Calculated properties

With r2SCAN, we obtain for Mg2CoAg (P4/mmm) (on the lattice of Mg2PtAg) an average nearest-neighbor distance ⟨d_NN⟩ of 2.770 Å and an average nearest-neighbor distance at the 12-coordinate Co site of 2.851 Å. With HSE06, we obtain for Hf2TiCN (R3m) (remark: doubtful: it includes the strain energy of another functional's geometry) a formation energy per atom of -1.19 eV per atom. Calculations on KRb3S2 (#115) with PET-OMat-S (machine-learned potential) yield a Hill shear modulus of 7.14 GPa, an aggregate Young's modulus Y (VRH) of 18.67 GPa, an elastic tensor component C11 of 25.21 GPa, an elastic tensor component C12 of 13.83 GPa, an elastic tensor component C13 of 9.32 GPa and an elastic tensor component C33 of 29.74 GPa. Calculations on RhSc3Y3Si2 (#189) with PET-MAD-S 1.6 (machine-learned potential) yield an elastic tensor component C44 of 50.42 GPa, a ν_VRH of 0.274, a v_L (polycrystal) of 5.197 km s⁻¹, a transverse acoustic velocity v_T in polycrystalline form of 2.900 km s⁻¹ and a θ_D from the mean sound velocity of 340.7 K. As measured, NaScTe2 (R-3m) has a band gap of 1.2 eV (powder, optical absorption). With DD-r2SCANH, we obtain for NaScTe2 (#113) a calculated band gap E_g of 1.46 eV. Calculations on Hg2ZnMgO4 (#2) with PBEsol yield a CBM effective mass of 0.50 mₑ. With WC, we obtain for Hg4SeTe3 (#156) a formation energy per atom of -0.17 eV per atom. When unstrained InS (Pnnm) is measured, the smallest direct gap is 2.44 eV (single crystal, 300 K, optical measurements). Calculations on indium monosulfide (#166) ((0001) biaxial strain, ε_∥ = -3%, ε_⊥ = 0) with B1WC yield a calculated min. direct gap of 2.076 eV. Calculations on Cd3STe2 (#8) with PET-MAD-S 1.6 (machine-learned potential) yield a mean atomic volume of 31.7 A^3/atom. Calculations on BAl3N2As2 (Cm) with v2-sregTM yield a calculated band gap E_g of 0.00 eV. With PET-OMat-S (machine-learned potential), we obtain for Zn5Mg2Se7 (#160) (remark: without LO-TO splitting) a highest Γ-point phonon frequency of 320 cm⁻¹. With PET-OMAD-S+D3(BJ) (machine-learned potential), we obtain for YAlTe3 (P21/m) (remark: without LO-TO splitting) a highest Γ-point phonon frequency of 384 cm⁻¹. Experimentally, CaO (Fm-3m) has a refractive index of 1.837 (single crystal, at 589 nm, 298 K). With HSE06+BSE, we obtain for rock-salt quicklime (#225) a refractive index at 589 nm including excitonic effects of 2.012. With r2SCAN, we obtain for K2H2S (#139) a CBM effective mass of 0.59 mₑ. When InP (P63mc) is measured, the band gap is 1.42 eV (nanostructure, 300 K, photoluminescence). Calculations on WZ indium phosphide ((10-10) biaxial strain, ε_∥ = -4.5%, ε_⊥ = 0) with r2SCAN0 yield a calculated band gap E_g of 2.65 eV. Calculations on GaInTe2 (#156) with SOGGA11 (remark: doubtful: it includes the strain energy of another functional's geometry) yield a formation energy per atom of -0.26 eV per atom.